As measured, Y2S3 (P21/m) has a refractive index of 2.61 (at 589 nm). Within r²SCAN+rVV10 shifted to the HSE06 gap, yttrium sesquisulfide (Y$_{2}$S$_{3}$) (C2/c, No. 15) is found to have a refractive index at 589 nm (along b) of 2.50, a refractive index at 589 nm (along a) of 2.52 and a refractive index at 589 nm (perpendicular to the ab plane) of 2.55. Cl2 K1 (C2/m, No. 12) was studied in r²SCAN+rVV10 shifted to the HSE06 gap, where its refractive index at 589 nm (at 25° from c) equals 1.52, its refractive index at 589 nm (along b) equals 1.53 and its refractive index at 589 nm (at 20° from a) equals 2.48. Within r²SCAN+rVV10 shifted to the HSE06 gap, Br1 Cl4 Os1 (P$\bar{1}$, No. 2) is found to have a refractive index at 589 nm (at 59° from b) of 2.66, a refractive index at 589 nm (at 11° from a) of 3.06 and a refractive index at 589 nm (at 26° from c) of 3.42. Within r²SCAN+U+rVV10 shifted to the HSE06 gap, K2LiVBr6 (C2/m) is found to have a refractive index at 589 nm (at 46° from a) of 1.87, a refractive index at 589 nm (along b) of 1.93 and a refractive index at 589 nm (at 35° from c) of 1.93. Within r²SCAN+U shifted to the HSE06 gap, CsLiUCl5 (C2/c) is found to have a refractive index at 589 nm (at 3° from a) of 1.68, a refractive index at 589 nm (along b) of 1.69 and a refractive index at 589 nm (nearly perpendicular to the ab plane) of 1.70. Within r²SCAN shifted to the HSE06 gap, O7 Sn1 Ti2 Zn2 (Cmcm, No. 63) is found to have a refractive index at 589 nm (along a) of 2.15, a refractive index at 589 nm (along b) of 2.11 and a refractive index at 589 nm (along c) of 2.27. Within r²SCAN+rVV10 shifted to the HSE06 gap, I3 Na2 Rb1 (Immm, No. 71) is found to have a refractive index at 589 nm (along a) of 1.79, a refractive index at 589 nm (along b) of 1.81 and a refractive index at 589 nm (along c) of 1.81. Ba2 K1 La1 S4 (P2/m, No. 10) was studied in r²SCAN+rVV10 shifted to the HSE06 gap, where its refractive index at 589 nm (at 42° from c) equals 2.24, its refractive index at 589 nm (along b) equals 2.27 and its refractive index at 589 nm (at 23° from a) equals 2.35. Within r²SCAN+rVV10 shifted to the HSE06 gap, C$_{14}$H$_{14}$N$_{8}$NiO$_{2}$ (P2$_{1}$/c, No. 14) is found to have a refractive index at 589 nm (at 33° from c) of 1.62, a refractive index at 589 nm (at 29° from a) of 2.01 and a refractive index at 589 nm (along b) of 2.13. CsSmGeSe4 (P212121) was studied in r²SCAN+rVV10 shifted to the HSE06 gap, where its refractive index at 589 nm (along a) equals 2.60, its refractive index at 589 nm (along b) equals 2.58 and its refractive index at 589 nm (along c) equals 2.43. In experiments on CdSe0.25S0.75 (alloy, P63mc), the refractive index is 2.32 (film, transmission). Cd4 S3 Se1 (R3m, No. 160) was studied in r²SCAN+rVV10 shifted to the HSE06 gap, where its refractive index at 589 nm (across c) equals 2.54 and its refractive index at 589 nm (along c) equals 2.62. TlHfS2Cl (P21/m) was studied in r²SCAN+rVV10 shifted to the HSE06 gap, where its refractive index at 589 nm (nearly perpendicular to the ab plane) equals 2.55, its refractive index at 589 nm (at 6° from a) equals 2.75 and its refractive index at 589 nm (along b) equals 2.91. Within r²SCAN shifted to the HSE06 gap, Bi1 F3 I1 K1 (C2/m, No. 12) is found to have a refractive index at 589 nm (nearly perpendicular to the ab plane) of 1.93, a refractive index at 589 nm (at 7° from a) of 2.00 and a refractive index at 589 nm (along b) of 2.07. Within r²SCAN+rVV10 shifted to the HSE06 gap, Na3 Pa1 Se4 (Cmmm, No. 65) is found to have a refractive index at 589 nm (along a) of 2.37, a refractive index at 589 nm (along b) of 2.73 and a refractive index at 589 nm (along c) of 2.68. Within r²SCAN+rVV10 shifted to the HSE06 gap, Cl6 Li1 Pb1 Y1 (P$\bar{3}$1c, No. 163) is found to have a refractive index at 589 nm (across c) of 1.92 and a refractive index at 589 nm (along c) of 1.91. Within r²SCAN shifted to the HSE06 gap, Mo2 O8 Sm1 Tl1 (P4/nnc, No. 126) is found to have a refractive index at 589 nm (across c) of 2.15 and a refractive index at 589 nm (along c) of 2.19. Within r²SCAN+rVV10 shifted to the HSE06 gap, copper(II) selenite (CuSeO$_{3}$) (C2/m, No. 12) is found to have a refractive index at 589 nm (at 33° from c) of 1.89, a refractive index at 589 nm (at 17° from a) of 2.15 and a refractive index at 589 nm (along b) of 2.28. Within r²SCAN shifted to the HSE06 gap, NaAsP2O8 (C2/m) is found to have a refractive index at 589 nm (at 30° from a) of 1.65, a refractive index at 589 nm (along b) of 1.67 and a refractive index at 589 nm (at 28° from c) of 1.72. Na2TbWO4(PO4) (Ibca) was studied in r²SCAN shifted to the HSE06 gap, where its refractive index at 589 nm (along a) equals 1.71, its refractive index at 589 nm (along b) equals 1.75 and its refractive index at 589 nm (along c) equals 1.72. C$_{18}$H$_{14}$O$_{4}$ (P$\bar{1}$, No. 2) was studied in r²SCAN+rVV10 shifted to the HSE06 gap, where its refractive index at 589 nm (at 37° from c) equals 1.55, its refractive index at 589 nm (at 28° from b) equals 2.01 and its refractive index at 589 nm (at 32° from a) equals 2.13. SrYCuSe3 (P21/m) was studied in r²SCAN+rVV10 shifted to the HSE06 gap, where its refractive index at 589 nm (at 33° from a) equals 2.63, its refractive index at 589 nm (along b) equals 2.75 and its refractive index at 589 nm (at 47° from c) equals 2.77. Ca1 F6 Pd1 (P$\bar{3}$1c, No. 163) was studied in r²SCAN shifted to the HSE06 gap, where its refractive index at 589 nm (across c) equals 1.67 and its refractive index at 589 nm (along c) equals 1.69. Within r²SCAN shifted to the HSE06 gap + SOC, Bi2 O1 Se2 (Cmc2$_{1}$, No. 36) is found to have a refractive index at 589 nm (along a) of 5.05, a refractive index at 589 nm (along b) of 4.77 and a refractive index at 589 nm (along c) of 4.00. Bi2 O21 S6 (P$\bar{1}$, No. 2) was studied in r²SCAN shifted to the HSE06 gap + SOC, where its refractive index at 589 nm (at 44° from c) equals 1.79, its refractive index at 589 nm (at 37° from a) equals 1.80 and its refractive index at 589 nm (nearly perpendicular to the ac plane) equals 1.83.